Simulation summary

Task: estimate the DFT-r2SCAN result for tetragonal BaSr₂Zn (P4/mmm).
Answer: theoretical energy band gap 0.00 eV

Q: What does DFT-r2SCAN give for hexagonal ordered Mg₀.₇₅Zn₀.₂₅O (P-6m2) (at 3 GPa)?
A: The cell parameter a is 3.453 Å, the cell parameter along the c axis is 8.387 Å, the ρ is 3.878 g/cm3, the avg. NN distance rNN is 1.994 Å, the min. Mg–1NN distance is 1.994 Å and the largest Mg–ligand distance in the first coordination shell is 2.100 Å.

Task: estimate the DFT-PBEsol result for orthorhombic HfAl₅ (Cmmm).
Answer: electronic DOS in a window of about ±0.2 eV centered on the Fermi energy 0.529 states/eV per atom

Q: What does DFT-r2SCAN give for orthorhombic ordered CoAlSi₀.₅Ge₀.₅ (Imma)?
A: The atomic volume is 13.6 Å³/atom.

Q: What does r2SCAN+D3(BJ) give for monoclinic ZrS₃ (P2₁/m) (-3.6% biaxial strain in the (001) plane, other dimensions held)?
A: The avg. NN distance rNN is 2.321 Å, the min. Zr–1NN distance is 2.575 Å and the largest Zr–ligand distance in the first coordination shell is 2.645 Å.

Q: What does DFT-PBEsol give for MoRuIrO6 (P3m1) (-0.5% biaxial strain in the (0001) plane)?
A: The total magnetic moment per atom is 0.20 Bohr magnetons per atom.

Q: What does DFT-PBEsol give for orthorhombic Ag₂SnSTe₂ (Cmc2₁)?
A: The G_VRH is 12.97 GPa, the E_VRH is 35.72 GPa, the ν_VRH is 0.377, the isotropic aggregate VP is 3.328 km s⁻¹, the vt (polycrystal) is 1.480 km s⁻¹ and the θD from the mean sound velocity is 161.8 K.

Q: What does MACE-MPA-0 (machine-learned potential) give for tetragonal Au₂CuPSe₄ (I-4)?
A: The enthalpy of formation is -0.02 eV/atom.

Q: What does HSEsol give for rhombohedral InB₃Sb₂As₂ (R3m)?
A: The electronic DOS in a window of about ±0.2 eV centered on the Fermi energy is 0.054 states/eV per atom.

Task: estimate the MS-B86bl result for rock-salt CdS (Fm-3m) (-1% uniaxial strain along [111]).
Answer: atomic volume 20.6 Å³/atom
In experiments on unstrained CdS (F-43m), the volume is 24.81 Å³/atom (diffraction).

Task: estimate the DFT-PBEsol result for rhombohedral BeCd₂ZnS₄ (R3m) (+2.4% uniaxial strain along [11-20], other dimensions held) (remark: without LO-TO splitting).
Answer: top zone-centre optical mode 594 1/cm

Task: estimate the TPSS result for rhombohedral B₂NP (R3m) (+3% biaxial strain in the (10-10) plane).
Answer: theoretical energy band gap 0.00 eV

Task: estimate the PET-OMAD-S (machine-learned potential) result for orthorhombic GaAl₅P₃Sb₃ (Pmm2) (remark: without LO-TO splitting).
Answer: top zone-centre optical mode 415 1/cm

Task: estimate the r2SCAN+rVV10 result for CaTlSeCl (R3m).
Answer: enthalpy of formation -1.78 eV/atom

Task: estimate the DFT-r2SCAN result for orthorhombic Hf₂TiAlC₄ (Pmmm).
Answer: ρ 8.730 g/cm3, avg. NN distance rNN 2.226 Å, cell parameter a 3.196 Å, b-axis lattice constant 4.454 Å, cell parameter along the c axis 6.412 Å and average Ti-site bond length (6 nearest neighbors) 2.225 Å

Task: estimate the DFT-r2SCAN result for tetragonal K₂MnI₅Br (I4mm) (on the lattice of Rb2MnI5Br).
Answer: theoretical energy band gap 0.00 eV

Q: What does PET-OMat-S (machine-learned potential) give for Au5Al3 (P4/mmm)?
A: The elastic constant C44 is 22.24 GPa and the ν_VRH is 0.443.

Q: What does PBEsol+DMFT give for A15 Mo₃Ge?
A: The largest lasting magnetic moment of any d shell in the paramagnetic regime is 0.073 μB, the max. d-shell μ_inst is 1.748 μB and the m*/m_band is 1.100.

Task: estimate the r2SCAN+D3(BJ) result for orthorhombic H₅NBr₂ (Imm2).
Answer: atomic volume 15.8 Å³/atom

Task: estimate the rVV10 result for rhombohedral AlSiTe (R-3m).
Answer: elastic constant C13 12.28 GPa, elastic constant C33 46.82 GPa, elastic constant C44 11.86 GPa and ν_VRH 0.245

Q: What does DFT-PBEsol give for AlBiO2 (C2/m)?
A: The cell parameter a is 5.324 Å, the b-axis lattice constant is 3.074 Å, the cell parameter along the c axis is 6.891 Å, the ρ is 8.164 g/cm3, the avg. NN distance rNN is 2.102 Å and the mean bond length at the Bi site for 2-fold coordination is 2.408 Å.

Q: What does PET-OMAD-S (machine-learned potential) give for V2MoRu (P4/mmm) (remark: without LO-TO splitting)?
A: The top zone-centre optical mode is 287 1/cm.

Task: estimate the PBE0+SOC result for rhombohedral Hg₄Mg₃Se₂Te₅ (R3m).
Answer: atomic volume 32.5 Å³/atom

Task: estimate the r2SCAN+rVV10 result for orthorhombic GeO (Imm2) (at 1 GPa).
Answer: theoretical minimum direct energy gap 2.534 eV